DFT (r2SCAN) run on α-quartz GeO2 (space group P3_221), (0001) surface, 5.7 Å film finished: ionization energy = 8.45 eV
HSE06@PBE run on ZrSiO4 (space group I4_1/amd), (110) surface, 4.7 Å film finished: calculated bandgap = 5.91 eV [measured: bulk ZrSiO4 (I41/amd): band gap = 7.1 eV (estimate from synchrotron-excited luminescence spectra)]
DFT (PBE) run on Fe2CoPt2Mn3 (space group C2/m) finished: density of states within about 0.4 eV of the Fermi energy = 1.210 states/eV per atom, spin polarization near E_F = -19.80 %, max. atomic spin moment m_s = 3.229 Bohr magnetons
rVV10 run on Pt, (001) surface, 9.9 Å film finished: density of states within about 0.2 eV of the Fermi energy = 1.859 states/eV per atom